Computed values

| Formula | Symmetry | Case | measured | Functional | Remark | Result |
|---|---|---|---|---|---|---|
| Lu2O2Cl5 | Cmmm, No. 65 | - | - | MACE-MPA-0 (machine-learned potential) | without LO-TO splitting | highest optical phonon frequency at Γ 443 1/cm |
| TaNbPdS6 | Cm, No. 8 | - | - | DFT (LDA) | - | electronic DOS in a window of about ±0.2 eV centered on the Fermi energy 0.166 states/eV per atom |
| Pt2PdFe9 | P4/mmm | -1.5% uniaxial strain along [001] | - | PBEsol+DMFT | - | maximum PM-phase persistent d-shell moment 2.099 μB; largest instantaneous d-shell magnetic moment 2.534 μB |
| Ti3NiPd2Ge2Si | Amm2 | - | - | DFT-r2SCAN | - | V/N 14.6 Å³ per atom |
| V4ZnC2As | P-6m2, No. 187 | - | - | PET-OMat-S (machine-learned potential) | - | V/N 12.1 Å³ per atom |
| Au7Mn2 | P-31m | - | - | DFT-PBEsol | not the ground state | electronic DOS in a window of about ±0.2 eV centered on the Fermi energy 0.453 states/eV per atom; spin polarization P close to the Fermi level -38.98 %; max. atomic spin moment m_s 3.937 μB |
| MgCd3Se3Te | Pmm2, No. 25 | - | - | MACE-MPA-0 (machine-learned potential) | - | ΔE_f -0.59 eV atom⁻¹ |
| AgBiS | P1, No. 1 | - | - | BEEF-vdW | - | calculated bandgap 0.00 eV |
| NbRu4Mo | C2/m, No. 12 | - | - | DFT-PBEsol | - | elastic Debye temperature θ_D 362.8 K |
| KRb2Ag3O6 | C2/m, No. 12 | ordered C2/m structure with 67% unlike-atom pairs | - | DFT-r2SCAN | - | electron effective mass 0.78 m_e |
| cadmium selenide | Fm-3m, No. 225 | uniaxial [001] strain of -1.5% | unstrained CdSe (P63mc): volume 28.05 Å³/atom (diffraction) | DFT-PBEsol | - | V/N 22.0 Å³ per atom |
| Rb3KCu2P2 | Pm, No. 6 | - | - | DFT-PBEsol | - | electron effective mass 0.40 m_e |
| downeyite (selenium dioxide) | - | - | - | evGW0@r2SCAN | - | calculated minimum direct energy gap 5.946 eV; median photon energy of the optical transitions 9.312 eV |
| PbHg4SeTe4 | Imm2 | - | - | DFT-HSE06 | - | calculated bandgap 1.00 eV |
| ReCoIn | I4mm | - | - | DFT-r2SCAN | - | V/N 14.9 Å³ per atom |
| ScIn3S6 | R-3, No. 148 | -1% (10-10) biaxial strain | - | DFT-r2SCAN | - | a-axis length 6.604 angstrom; lattice parameter c 34.98 angstrom; mass density 4.432 g/cm^3; mean nearest-neighbour distance 2.548 angstrom; minimum first-shell distance around Sc 2.549 angstrom; distance from Sc to its farthest first-shell neighbor 2.616 angstrom |